First-principles data

1. Sr2ZnO2I2 [I4/mmm, no. 139], two-dimensional (2D) nanosheet, 3-layer slab: HISS+SOC calculated electronic band gap 3.85 eV
2. EuZn2Sn2(100) surface [P4/nmm, no. 129], 6.8-Å-thick slab: HSE06 hybrid DFT calculated electronic band gap 0.00 eV
3. Mn3Sn2, (10-11) thin film, thickness ≈ 9 Å, Ga substituted for the outermost Sn: DFT (PBEsol) (remark: doubtful) calculated electronic band gap 0.00 eV
4. Ti4SnC2Se(11-20) surface [P-6m2, no. 187], 8.0-Å-thick slab: DFT (PBEsol) calculated electronic band gap 0.00 eV
5. La3Au2As4, (010) thin film, approximately 8 Å thick, indexed in the ordered unit cell, with P on the outermost As sites: HSE06 hybrid DFT calculated electronic band gap 0.00 eV
6. double perovskite Sr2YSbO6(010) surface, 11.7-Å-thick slab: HSE06 hybrid DFT calculated electronic band gap 3.90 eV
7. GaAs [P42/mnm], (100) surface, 17.3 Å film: HSEsol calculated electronic band gap 1.59 eV [measured: bulk GaAs (phase not stated): band gap 1.43 eV (E0 gap)]
8. orthorhombic iron tetraboride(001) surface, 7.5-Å-thick slab: r2SCAN meta-GGA calculated electronic band gap 0.00 eV [measured: bulk FeB4 (Pnnm): band gap 0 eV (a metal, no gap)]
9. Sc6IrTeSe [P-62c, no. 190]: r2SCAN meta-GGA calculated electronic band gap 0.00 eV
10. As (arsenic) [P-3m1, no. 164], two-dimensional (2D) nanosheet, 2-layer slab: LDA+SOC calculated electronic band gap 0.80 eV [measured: bulk As (Cmce): band gap 0.29 eV (quoted from a scanning tunnelling study)]
11. Co3Al4 [C2/m, no. 12]: HISS calculated electronic band gap 0.00 eV
12. BaSr2Ga2Si2 [Immm, no. 71]: HSE06 hybrid DFT calculated electronic band gap 0.00 eV
13. Sc3PtNi2(101) surface [P4/mmm, no. 123], 12.0-Å-thick slab: HSE06 hybrid DFT calculated electronic band gap 0.00 eV
14. NaRhSe2(11-20) surface [R-3m, no. 166], 3.8-Å-thick slab: DFT (PBEsol) calculated electronic band gap 0.00 eV
15. CsMo3S3(0001) surface [P63/m, no. 176], 11.0-Å-thick slab: r²SCAN+rVV10 calculated electronic band gap 0.00 eV
16. CsAsH2(010) surface [Cm, no. 8], 11.9-Å-thick slab: SCAN+rVV10 calculated electronic band gap 2.10 eV